{"compound": "Tl₄SnSe₃", "space_group": "#140", "method": "HSE06+D3", "volume [Å³ per atom]": 26}
{"compound": "CrNi₃B₄", "space_group": "#36", "method": "DFT (r2SCAN)", "volume [Å³ per atom]": 8}
{"compound": "YCuSn", "space_group": "P63mc", "method": "DFT (r2SCAN)", "volume [Å³ per atom]": 22}
{"compound": "Ag3F8", "space_group": "P-1", "method": "hybrid DFT (HSE06)", "volume [Å³ per atom]": 16, "experiment": "Ag3F8 (P21/c): volume 13.71 Å³/atom (diffraction)"}
{"compound": "BeAl₂SeS₃", "space_group": "#31", "method": "r²SCANh", "volume [Å³ per atom]": 20}
{"compound": "rocksalt rubidium iodide", "space_group": "#225", "method": "DFT (r2SCAN)", "volume [Å³ per atom]": 51, "experiment": "volume 49.47 Å³/atom (diffraction)"}
{"compound": "Mg₂ZnP₂", "space_group": "#156", "method": "LAK", "volume [Å³ per atom]": 20}
{"compound": "Na2Al3F11", "space_group": "Cmcm", "method": "r²SCAN+rVV10", "volume [Å³ per atom]": 12}
{"compound": "AgF2", "space_group": "C2/c", "method": "DFT (r2SCAN)", "volume [Å³ per atom]": 15, "experiment": "AgF2 (Pbca): volume 13.80 Å³/atom (diffraction)"}
{"compound": "Fr₂RbCoF₆", "space_group": "#225", "method": "r²SCAN+U", "volume [Å³ per atom]": 20}
{"compound": "La₂OCl₄", "space_group": "#11", "method": "r²SCAN+rVV10", "volume [Å³ per atom]": 23}
{"compound": "CoCl₂ (cobalt chloride)", "space_group": "#14", "method": "r²SCAN+rVV10", "volume [Å³ per atom]": 18, "experiment": "CoCl2 (R-3m): volume 21.09 Å³/atom (diffraction)"}
{"compound": "CaRu₂As₂", "space_group": "#139", "method": "r²SCAN+rVV10", "volume [Å³ per atom]": 18}
{"compound": "CsMnCl3", "space_group": "Pm-3m", "method": "r²SCAN+U+rVV10", "volume [Å³ per atom]": 26, "experiment": "CsMnCl3 (R3m): volume 28.11 Å³/atom (diffraction)"}
{"compound": "K2RuInH6", "space_group": "Fm-3m", "method": "DFT (r2SCAN)", "volume [Å³ per atom]": 12}
{"compound": "LiMoGa₂", "space_group": "#139", "method": "DFT (r2SCAN)", "volume [Å³ per atom]": 14}
{"compound": "DyRh₄Pb", "space_group": "#216", "method": "DFT (r2SCAN)", "volume [Å³ per atom]": 17}
{"compound": "dolomite-type barium titanium borate", "method": "r²SCANh", "volume [Å³ per atom]": 12, "experiment": "volume 11.92 Å³/atom (diffraction)"}
{"compound": "Ta₃ReOs₄B₂", "space_group": "#127", "method": "DFT (PBE)", "volume [Å³ per atom]": 14}
{"compound": "Na2(HF)4F2·H2O", "space_group": "C2", "method": "r²SCAN+rVV10", "volume [Å³ per atom]": 10}
{"compound": "beta-W-type Nb₃In", "method": "DFT (r2SCAN)", "volume [Å³ per atom]": 19, "experiment": "volume 18.64 Å³/atom (diffraction)"}
{"compound": "perovskite thulium orthochromite", "method": "DFT (PBE)", "volume [Å³ per atom]": 11}
{"compound": "Cs3AgTe", "space_group": "Cmc21", "method": "DFT (PBE)", "volume [Å³ per atom]": 59}
{"compound": "LiNiFe₄O₈", "space_group": "#160", "method": "DFT (r2SCAN)", "volume [Å³ per atom]": 10}